Computed values

Formula & Space group & Case & Theory & Remark & Result & expt. \\
\hline
HgZn$_{2}$S$_{3}$ & #119 & - & DFT-PBEsol & doubtful & static dielectric constant 14 & - \\
TiSi$_{3}$C$_{4}$ & #115 & +2% equibiaxial strain in (001) & GFN1-xTB (tight binding) & - & volume per atom 12 Å^3/atom & - \\
L12 YIn$_{3}$ & - & -1.5% equibiaxial strain in (001) & DFT-r2SCAN & - & calculated electronic band gap 0.0 eV & unstrained YIn3 (Pm-3m): band gap = 0 eV (a metal, no gap) \\
cubic BAs & #216 & +2% equibiaxial strain in (001) & PET-OMat-S (machine-learned potential) & - & volume per atom 14 Å^3/atom & unstrained BAs (F-43m): volume = 13.63 Å³/atom (diffraction) \\
Mg$_{2}$Ni$_{3}$B & #166 & - & DFT-PBE & - & density of states within about 0.2 eV of the Fermi energy 0.494 states/eV per atom & - \\
Sc$_{2}$InN$_{3}$ & #164 & - & optB88-vdW & - & CBM effective mass 0.52 m_e & - \\
AgIn3 & P-6m2 & - & PET-OMat-S (machine-learned potential) & - & volume per atom 25 Å^3/atom & - \\
InAlN2 & R3m & +1.6% biaxial strain in the (0001) plane, other dimensions held & HSE06@PBE & - & calculated lowest direct band-gap energy E$_{dir}$ 1.843 eV & Al0.5In0.5N (alloy, wurtzite, P63mc): optical gap = 2.56 eV (film, sputtered on sapphire, degenerate n-type 10^20-10^21 cm-3, Burstein-Moss shifted) \\
delta-WC & - & - & PBE+SOC & - & volume per atom 10 Å^3/atom & volume = 10.32 Å³/atom (diffraction) \\
face-centered cubic Pt & - & - & DFT-PBEsol & - & compression modulus 293 GPa & bulk modulus = 278.3 GPa (300 K) \\
WTaN2 & P3m1 & - & DFT-r2SCAN & - & ρ 13.16 g/cc; avg. NN distance r$_{NN}$ 1.963 angstrom; lattice parameter a 3.047 angstrom; unit cell dimension c 6.164 angstrom; ⟨d⟩ from the Ta site to its 4 NNs 2.047 angstrom & - \\
Hf$_{2}$TiC$_{2}$N & #164 & - & SevenNet-l3i5 (machine-learned potential) & - & compression modulus 236 GPa & - \\
B2 RuAl & Pm-3m & - & PET-OMat-S (machine-learned potential) & - & volume per atom 14 Å^3/atom & volume = 13.39 Å³/atom (diffraction) \\
anti-CdI2-type Ta$_{2}$C & - & under uniaxial strain of +3% in the [0001] direction & DFT-PBEsol & - & volume per atom 14 Å^3/atom & unstrained Ta2C (P-3m1): volume = 13.77 Å³/atom (293 K, diffraction) \\
LaCu$_{2}$ & #191 & - & r2SCAN+SOC & - & density of states within about 0.2 eV of the Fermi energy 0.589 states/eV per atom; average band velocity magnitude at E$_{F}$ 5.643 10⁵ m/s & - \\
famatinite (Cu$_{3}$SbS$_{4}$) & - & at 12 gigapascals & DFT-PBEsol & - & ΔV/V$_{0}$ -10.65 % & - \\